Calculated properties

According to HSE, copper zinc vanadium oxide (CuZn2V2O8) in P-1 (remark: without scattering by spins) has a lattice thermal conductivity along a at 300 K by the Boltzmann equation in HSE06 of 6.77 W/(m K), a lattice thermal conductivity along b at 300 K by the Boltzmann equation in HSE06 of 5.81 W/(m K), a lattice thermal conductivity along c at 300 K by the Boltzmann equation in HSE06 of 4.02 W/(m K), a mean lattice thermal conductivity with one isotope of each element at 300 K by the Boltzmann equation in HSE06 of 5.56 W/(m K) and a lattice thermal conductivity in its best direction at 300 K by the Boltzmann equation in HSE06 of 7.15 W/(m K). At the HSE level, LiNbO3-type ZnSnO3 in R3c shows a lattice thermal conductivity along a at 300 K by the Boltzmann equation in HSE06 of 7.37 W/(m K), a lattice thermal conductivity along b at 300 K by the Boltzmann equation in HSE06 of 7.37 W/(m K), a lattice thermal conductivity along c at 300 K by the Boltzmann equation in HSE06 of 8.33 W/(m K), a free path beyond which half of the heat is carried at 300 K by the Boltzmann equation in HSE06 of 55.8 nm, a mean lattice thermal conductivity with one isotope of each element at 300 K by the Boltzmann equation in HSE06 of 7.78 W/(m K) and a share of the heat-carrying phonons' scattering that is by four-phonon collisions at 300 K by the Boltzmann equation in HSE06 of 14.0 %. According to HSE, lead platinum oxide (Pb2PtO6) in Pnnm has a lattice thermal conductivity along a at 300 K by the Boltzmann equation in HSE06 of 8.80 W/(m K), a lattice thermal conductivity along b at 300 K by the Boltzmann equation in HSE06 of 21.41 W/(m K), a lattice thermal conductivity along c at 300 K by the Boltzmann equation in HSE06 of 13.62 W/(m K), a free path beyond which half of the heat is carried at 300 K by the Boltzmann equation in HSE06 of 117.3 nm, a mean lattice thermal conductivity with one isotope of each element at 300 K by the Boltzmann equation in HSE06 of 14.66 W/(m K) and a share of the heat-carrying phonons' scattering that is by four-phonon collisions at 300 K by the Boltzmann equation in HSE06 of 5.3 %. Experimentally, ZnSnP2 (I-42d) has a thermal conductivity of 4.2 W/(m K) (polycrystal, 300 K, flash thermal diffusivity). At the HSE level, ordered chalcopyrite ZnSnP2 shows a lattice thermal conductivity along a at 300 K by the Boltzmann equation in HSE06 of 37.24 W/(m K), a lattice thermal conductivity along b at 300 K by the Boltzmann equation in HSE06 of 37.24 W/(m K), a lattice thermal conductivity along c at 300 K by the Boltzmann equation in HSE06 of 39.02 W/(m K), a free path beyond which half of the heat is carried at 300 K by the Boltzmann equation in HSE06 of 442.3 nm, a mean lattice thermal conductivity with one isotope of each element at 300 K by the Boltzmann equation in HSE06 of 42.63 W/(m K) and a share of the heat-carrying phonons' scattering that is by four-phonon collisions at 300 K by the Boltzmann equation in HSE06 of 12.7 %. According to HSE, copper magnesium vanadium oxide (Cu3MgV4O14) in P1 (remark: without scattering by spins) has a lattice thermal conductivity along a at 300 K by the Boltzmann equation in HSE06 of 1.86 W/(m K), a lattice thermal conductivity along b at 300 K by the Boltzmann equation in HSE06 of 1.74 W/(m K), a lattice thermal conductivity along c at 300 K by the Boltzmann equation in HSE06 of 2.49 W/(m K), a mean lattice thermal conductivity with one isotope of each element at 300 K by the Boltzmann equation in HSE06 of 1.93 W/(m K) and a lattice thermal conductivity in its best direction at 300 K by the Boltzmann equation in HSE06 of 2.51 W/(m K). At the HSE level, baddeleyite-type NbON in P21/c shows a lattice thermal conductivity along a at 300 K by the Boltzmann equation in HSE06 of 20.07 W/(m K), a lattice thermal conductivity along b at 300 K by the Boltzmann equation in HSE06 of 21.20 W/(m K), a lattice thermal conductivity along c at 300 K by the Boltzmann equation in HSE06 of 20.23 W/(m K), a free path beyond which half of the heat is carried at 300 K by the Boltzmann equation in HSE06 of 53.0 nm, a mean lattice thermal conductivity with one isotope of each element at 300 K by the Boltzmann equation in HSE06 of 20.57 W/(m K) and a share of the heat-carrying phonons' scattering that is by four-phonon collisions at 300 K by the Boltzmann equation in HSE06 of 2.4 %. According to HSE, magnesium zinc oxide (Mg5ZnO6) in C2/m has a lattice thermal conductivity along a at 300 K by the Boltzmann equation in HSE06 of 17.96 W/(m K), a lattice thermal conductivity along b at 300 K by the Boltzmann equation in HSE06 of 17.05 W/(m K), a lattice thermal conductivity along c at 300 K by the Boltzmann equation in HSE06 of 17.73 W/(m K), a free path beyond which half of the heat is carried at 300 K by the Boltzmann equation in HSE06 of 72.4 nm, a mean lattice thermal conductivity with one isotope of each element at 300 K by the Boltzmann equation in HSE06 of 18.01 W/(m K) and a share of the heat-carrying phonons' scattering that is by four-phonon collisions at 300 K by the Boltzmann equation in HSE06 of 8.0 %. At the HSE level, corundum-type Lu2S3 shows a lattice thermal conductivity along a at 300 K by the Boltzmann equation in HSE06 of 5.84 W/(m K), a lattice thermal conductivity along b at 300 K by the Boltzmann equation in HSE06 of 5.84 W/(m K), a lattice thermal conductivity along c at 300 K by the Boltzmann equation in HSE06 of 7.31 W/(m K), a free path beyond which half of the heat is carried at 300 K by the Boltzmann equation in HSE06 of 117.1 nm, a mean lattice thermal conductivity with one isotope of each element at 300 K by the Boltzmann equation in HSE06 of 6.34 W/(m K) and a share of the heat-carrying phonons' scattering that is by four-phonon collisions at 300 K by the Boltzmann equation in HSE06 of 6.2 %. At the HSE level, pyrochlore Nd2Pt2O7 shows a lattice thermal conductivity along a at 300 K by the Boltzmann equation in HSE06 of 14.25 W/(m K), a lattice thermal conductivity along b at 300 K by the Boltzmann equation in HSE06 of 14.25 W/(m K), a lattice thermal conductivity along c at 300 K by the Boltzmann equation in HSE06 of 14.25 W/(m K), a free path beyond which half of the heat is carried at 300 K by the Boltzmann equation in HSE06 of 147.8 nm, a mean lattice thermal conductivity with one isotope of each element at 300 K by the Boltzmann equation in HSE06 of 14.44 W/(m K) and a share of the heat-carrying phonons' scattering that is by four-phonon collisions at 300 K by the Boltzmann equation in HSE06 of 5.3 %. According to HSE, Y3GaO6 in Cmc21 has a lattice thermal conductivity along a at 300 K by the Boltzmann equation in HSE06 of 4.64 W/(m K), a lattice thermal conductivity along b at 300 K by the Boltzmann equation in HSE06 of 3.51 W/(m K), a lattice thermal conductivity along c at 300 K by the Boltzmann equation in HSE06 of 6.24 W/(m K), a free path beyond which half of the heat is carried at 300 K by the Boltzmann equation in HSE06 of 36.3 nm, a mean lattice thermal conductivity with one isotope of each element at 300 K by the Boltzmann equation in HSE06 of 4.80 W/(m K) and a share of the heat-carrying phonons' scattering that is by four-phonon collisions at 300 K by the Boltzmann equation in HSE06 of 5.6 %. At the HSE level, HgAl4As4S in R3m shows a lattice thermal conductivity along a at 300 K by the Boltzmann equation in HSE06 of 12.75 W/(m K), a lattice thermal conductivity along b at 300 K by the Boltzmann equation in HSE06 of 12.75 W/(m K), a lattice thermal conductivity along c at 300 K by the Boltzmann equation in HSE06 of 2.25 W/(m K), a free path beyond which half of the heat is carried at 300 K by the Boltzmann equation in HSE06 of 38.0 nm, a mean lattice thermal conductivity with one isotope of each element at 300 K by the Boltzmann equation in HSE06 of 9.27 W/(m K) and a share of the heat-carrying phonons' scattering that is by four-phonon collisions at 300 K by the Boltzmann equation in HSE06 of 17.0 %. At the HSE level, sodium copper iron oxide (Na3Cu2FeO6) in C2/m (remark: without scattering by spins) shows a lattice thermal conductivity along a at 300 K by the Boltzmann equation in HSE06 of 9.55 W/(m K), a lattice thermal conductivity along b at 300 K by the Boltzmann equation in HSE06 of 15.34 W/(m K), a lattice thermal conductivity along c at 300 K by the Boltzmann equation in HSE06 of 8.91 W/(m K), a mean lattice thermal conductivity with one isotope of each element at 300 K by the Boltzmann equation in HSE06 of 11.98 W/(m K) and a lattice thermal conductivity in its best direction at 300 K by the Boltzmann equation in HSE06 of 15.34 W/(m K). According to HSE, AgCuInGaTe4 in I-4 has a lattice thermal conductivity along a at 300 K by the Boltzmann equation in HSE06 of 3.80 W/(m K), a lattice thermal conductivity along b at 300 K by the Boltzmann equation in HSE06 of 3.80 W/(m K), a lattice thermal conductivity along c at 300 K by the Boltzmann equation in HSE06 of 3.81 W/(m K), a free path beyond which half of the heat is carried at 300 K by the Boltzmann equation in HSE06 of 146.0 nm, a mean lattice thermal conductivity with one isotope of each element at 300 K by the Boltzmann equation in HSE06 of 3.82 W/(m K) and a share of the heat-carrying phonons' scattering that is by four-phonon collisions at 300 K by the Boltzmann equation in HSE06 of 18.2 %. According to HSE, Cu3Mo2O8(OH)2 in P-1 (remark: without scattering by spins) has a lattice thermal conductivity along a at 300 K by the Boltzmann equation in HSE06 of 1.62 W/(m K), a lattice thermal conductivity along b at 300 K by the Boltzmann equation in HSE06 of 1.60 W/(m K), a lattice thermal conductivity along c at 300 K by the Boltzmann equation in HSE06 of 1.98 W/(m K), a mean lattice thermal conductivity with one isotope of each element at 300 K by the Boltzmann equation in HSE06 of 1.70 W/(m K) and a lattice thermal conductivity in its best direction at 300 K by the Boltzmann equation in HSE06 of 2.24 W/(m K). According to HSE, NiGeO2 in P1 (remark: without scattering by spins) has a lattice thermal conductivity along a at 300 K by the Boltzmann equation in HSE06 of 3.33 W/(m K), a lattice thermal conductivity along b at 300 K by the Boltzmann equation in HSE06 of 5.05 W/(m K), a lattice thermal conductivity along c at 300 K by the Boltzmann equation in HSE06 of 3.57 W/(m K), a mean lattice thermal conductivity with one isotope of each element at 300 K by the Boltzmann equation in HSE06 of 3.94 W/(m K) and a lattice thermal conductivity in HSE06 at 300 K in the best direction of 5.78 W/(m K). According to HSE, Ruddlesden–Popper LiLaTiO4 has a lattice thermal conductivity along a at 300 K by the Boltzmann equation in HSE06 of 6.92 W/(m K), a lattice thermal conductivity along b at 300 K by the Boltzmann equation in HSE06 of 6.92 W/(m K), a lattice thermal conductivity along c at 300 K by the Boltzmann equation in HSE06 of 4.21 W/(m K), a free path beyond which half of the heat is carried at 300 K by the Boltzmann equation in HSE06 of 10.0 nm, a mean lattice thermal conductivity with one isotope of each element at 300 K by the Boltzmann equation in HSE06 of 6.07 W/(m K) and a share of the heat-carrying phonons' scattering that is by four-phonon collisions at 300 K by the Boltzmann equation in HSE06 of 11.9 %.